Simulation summary

HfTiO4 in Pmc21
functional: r2SCAN
remark: doubtful: two programs disagree under PBEsol
static permittivity: 16.0
experiment: HfTiO4 (alloy, Pbcn): static permittivity = 33 (293 K, dielectric measurement at 1 kHz)

ZrCl4 in P2/c, -1.2% biaxial strain in the (010) plane
functional: PBE+D3(BJ)
energy relative to the unstrained cell: 0.951 meV/atom
mean in-plane stress, positive in tension: -0.353 GPa

cubic intermetallic TaAl<sub>12</sub> in #204
functional: MACE-MPA-0 (machine-learned potential)
remark: without LO-TO splitting
top optical phonon: 314 cm⁻¹

WSeTe, isolated sheet, +2.25% uniaxial strain along the shortest lattice vector, other dimensions fixed
functional: PBEsol
calculated smallest direct gap: 1.348 eV

tetragonal YBi<sub>2</sub>O<sub>4</sub>Cl in #123, +1.5% [001] uniaxial strain
functional: PBE
mean transverse strain: -0.143 %

Sr3Sc3In2C2 in P-4m2
functional: rSCAN
remark: doubtful: it includes the strain energy of another functional's geometry
energy of formation: -0.19 eV per atom

rock-salt YSe in #225, ε<sub>biax</sub> = -1.2% in the (001) plane
functional: MACE-MPA-0 (machine-learned potential)
volume: 23.6 Å³ per atom
experiment: unstrained YSe (Fm-3m): volume = 23.76 Å³/atom (diffraction)

cubic manganese rhodium germanide MnRh<sub>2</sub>Ge in #225, at the lattice parameters of MnCo<sub>2</sub>Ge
functional: LAK
density of states within about 0.2 eV of the Fermi level: 0.239 states/eV per atom
mean Fermi velocity: 6.475 10⁵ m/s
spin polarisation near the Fermi level: 71.42 %
largest spin moment on one atom: 3.742 μB

monoclinic ZrTi<sub>5</sub>C<sub>2</sub>N<sub>2</sub> in #5
functional: MACE-MPA-0 (machine-learned potential)
bulk modulus: 198 GPa

orthorhombic vanadium tungsten oxide VWO<sub>5</sub> in #31, ISPIN = 1
functional: PBE
lattice constant a: 3.824 Å
lattice constant b: 3.992 Å
lattice constant c: 11.98 Å
density: 5.717 g/cm³
mean distance to the nearest neighbour: 1.786 Å

monoclinic GaAl<sub>2</sub>BAs<sub>4</sub> in #8
functional: HSE06@PBE
calculated band gap: 0.65 eV

In3PSb2 in Imm2, +1.5% uniaxial strain along [100], other dimensions held
functional: MACE-MPA-0 (machine-learned potential)
energy relative to the unstrained cell: 1.780 meV/atom
uniaxial stress, positive in tension: 1.153 GPa

rhombohedral nickel bromide NiBr<sub>2</sub> in #166, +2.4% biaxial strain parallel to (0001), zero out-of-plane strain
functional: LDA
net moment: 0.67 μB per atom

pyrite-type SnO2 in Pa-3, at 8 GPa
functional: LDA (VWN)
calculated smallest direct gap: 0.906 eV
experiment: SnO2 (tetragonal, P42/mnm) at ambient pressure: band gap = 3.6 eV

tetragonal strontium barium zirconium oxide SrBaZr<sub>2</sub>O<sub>6</sub> in #121
functional: rigid-ion Morse (force field)
bulk modulus: 158 GPa

trigonal aluminum gallium nitride AlGa<sub>2</sub>N<sub>3</sub> in #156
functional: HSE06@PBE
calculated band gap: 3.63 eV
experiment: AlGa2N3 (alloy, P63mc): band gap = 4.09 eV (film, photoluminescence peak)

monoclinic copper vanadium iron oxide Cu<sub>3</sub>V<sub>2</sub>FeO<sub>6</sub> in #12
functional: PBE+U
energy of formation: -1.68 eV per atom

rhombohedral cadmium tin oxide CdSnO<sub>3</sub> in #155
functional: HSE06@PBE
calculated band gap: 2.04 eV
experiment: CdSnO3 (perovskite): band gap = 3.0 eV

monoclinic MgSnSi<sub>2</sub>O<sub>7</sub> in #5
functional: PBE
lattice constant a: 6.562 Å
lattice constant b: 8.478 Å
lattice constant c: 4.727 Å
density: 4.043 g/cm³
mean distance to the nearest neighbour: 1.716 Å
β of the conventional cell: 103.6 °

monoclinic FeNiP<sub>2</sub>Br<sub>2</sub> in #6, ε<sub>biax</sub> = -2.4% in the (001) plane
functional: PBEsol
density of states within about 0.2 eV of the Fermi level: 0.560 states/eV per atom
energy relative to the unstrained cell: 8.896 meV/atom
mean in-plane stress, positive in tension: -3.665 GPa

Hf3ZrS8 in P2/m
functional: PBE+D3(BJ)
energy of formation: -1.69 eV per atom

cubic K<sub>2</sub>SeBr<sub>6</sub> in #225
functional: PBEsol
lattice constant a: 10.35 Å
density: 3.812 g/cm³
mean distance to the nearest neighbour: 2.808 Å
experiment: a = 10.36 Å (K2PtCl6 type)

rock-salt CdTe in #225
functional: PBE+D4
volume: 27.8 Å³ per atom
experiment: CdTe (F-43m): volume = 34.01 Å³/atom (diffraction)

tetragonal Hg<sub>3</sub>S<sub>2</sub>Se in #119
functional: HSE06+D3(BJ)
calculated band gap: 0.21 eV

monoclinic hafnium zirconium titanium oxide Hf<sub>2</sub>ZrTiO<sub>8</sub> in #10, +1.5% strain along the [001] axis, no transverse cell relaxation
functional: WC
remark: doubtful
mean electron mass: 1.44 electron masses

monoclinic NiPS<sub>3</sub> in #12, ε<sub>biax</sub> = -0.75% in the (001) plane
functional: LDA+U
net moment: 0.00 μB per atom

orthorhombic Pb<sub>2</sub>SSe in #25, external pressure of 1.5 GPa
functional: PET-OMAD-S (machine-learned potential)
remark: doubtful: it includes the strain energy of another functional's geometry
enthalpy relative to the P4/nmm structure: 3.98 meV/atom

Zr5CN4 in C2/m
functional: r2SCAN
lattice constant a: 10.81 Å
lattice constant b: 3.266 Å
lattice constant c: 7.990 Å
density: 7.088 g/cm³
mean distance to the nearest neighbour: 2.281 Å
β of the conventional cell: 119.5 °

trigonal WMo2ReS8 in P3m1, under biaxial strain of +2% in the (0001) plane
functional: PBE+D3(BJ)
remark: doubtful
spin polarisation near the Fermi level: 19.51 %

tetragonal vanadium niobium oxide VNbO<sub>4</sub> in #119, ε<sub>biax</sub> = +0.5% in the (100) plane
functional: PBEsol
volume: 12.0 Å³ per atom

rhombohedral titanium vanadium nitride Ti<sub>3</sub>V<sub>2</sub>N<sub>5</sub> in #166, external pressure of 15 GPa
functional: r2SCAN
calculated band gap: 0.00 eV

rhombohedral Pb<sub>3</sub>AsPO<sub>8</sub> in #160
functional: rev-vdW-DF2
remark: doubtful
hole mass (harmonic mean over directions): 1.775 m_e